Calculated properties

We ran PBEsol on MgCa (space group #221) and found that its compression modulus is 26 GPa. When CdZrCu4 (space group #216) is calculated with PBEsol, the V/N is 14.1 Å3/atom. We ran r2SCAN on cubic perovskite strontium ferrate(IV) (space group #221) ((111) plane strained biaxially by +2%) and found that its net spin moment is 0.79 Bohr magnetons per atom. Measurements on unstrained SrFeO3 (Pm-3m) find a saturation moment per atom of 0.7 μB (in a saturating field, 4 K, pulsed-field magnetization along [111]). When perovskite ScVO3 (uniaxially strained by +0.5% along [010]) is calculated with r²SCAN+D3(BJ)-ATM, the max. atomic spin moment ms is 1.594 Bohr magnetons. We ran PBEsol on GaNbO4 (gallium niobate) (space group #65) and found that its enthalpy of formation is -2.36 eV per atom. When Ir2Rh4Al3Ge3 (space group #47) is calculated with PBEsol, the elastic Debye temperature θD is 359.6 K. We ran HSE06 on AgCuCdSiTe4 (space group #82) ((001) plane strained biaxially by +0.8%) and found that its computed lowest direct band-gap energy E_dir is 1.120 eV, its strain energy is 0.684 meV/atom and its mean in-plane normal stress in the tension-positive convention is 0.423 GPa. We ran MS0 on LiNbRhAl (space group #216) (remark: doubtful: the gap is so narrow that the bands may be inverted) and found that its mh* (harmonic average over directions) is 0.253 m_0. When Nb6MnAl (space group #200) is calculated with r2SCAN, the DOS near EF (about ±0.2 eV) is 0.619 states/eV per atom, the modulus of rigidity (Hill average) is 75.90 GPa, the isotropic Young's modulus in the Voigt–Reuss–Hill (VRH) scheme is 200.4 GPa, the elastic modulus C11 is 353.0 GPa, the elastic modulus C12 is 102.3 GPa and the elastic modulus C44 is 53.59 GPa. When Mo6Ni7 (space group #166) (uniaxially strained by +3% along [1-100]) is calculated with EAM (force field), the V/N is 13.6 Å3/atom. When CsOsF6 (cesium hexafluoroosmate(V)) (space group #166) is calculated with PBEsol, the lowest optical phonon frequency at Γ (imaginary shown as negative) is -28.78 cm⁻¹. We ran r2SCAN on Ba2Pd4AuP3 (space group P-4m2) and found that its enthalpy of formation is -0.73 eV per atom. We ran r²SCAN+D3(BJ) on As4SO7 (space group #2) and found that its electron effective mass is 1.10 m_0. We ran BEEF-vdW on Mn2NiSn3 (space group #65) and found that its net spin moment is 0.80 Bohr magnetons per atom. We ran BLYP+D3(BJ) on Mg3SSeTe (space group #44) and found that its compression modulus is 49 GPa. We ran LDA on Ga6PAs5 (space group C2) (+1% uniaxial strain along [100]) and found that its electron effective mass is 0.02 m_0. When chalcopyrite AgGaSe2 (space group I-42d) is calculated with r²SCAN50, the computed lowest direct band-gap energy E_dir is 3.885 eV and the median of the optical transition energies is 8.486 eV. When AgGaSe2 (I-42d) is measured, the band gap is 1.83 eV. We ran PBEsol on WMoRuCo5 (space group #5) (uniaxially strained by -0.8% along [010]) and found that its DOS near EF (about ±0.4 eV) is 0.899 states/eV per atom, its strain energy is 1.012 meV/atom and its axial stress under uniaxial loading (tensile positive) is -3.510 GPa. We ran PBEsol on Sc2Sb2Se3Te3 (space group Pm) (remark: doubtful: the cells may differ in a second way, such as a distortion that only some of them made, so their differences needn't come from the stated change) and found that its V/N is 27.4 Å3/atom. When B4P3Bi (space group #121) is calculated with PBEsol (remark: without LO-TO splitting), the highest-frequency Γ mode without LO–TO splitting is 779 cm⁻¹. We ran MACE-MPA-0 (machine-learned potential) on AgAlS2O8 (space group #12) (remark: without LO-TO splitting) and found that its highest-frequency Γ mode without LO–TO splitting is 1191 cm⁻¹. When PtAu4Zn4 (space group I4/mmm) is calculated with PBEsol, the enthalpy of formation is -0.23 eV per atom. We ran WC on Zr2TaMn3 (space group #123) (remark: doubtful) and found that its net spin moment is 0.13 Bohr magnetons per atom. We ran HSE06 on Sr2YFeO6 (space group #225) and found that its net spin moment is 0.30 Bohr magnetons per atom.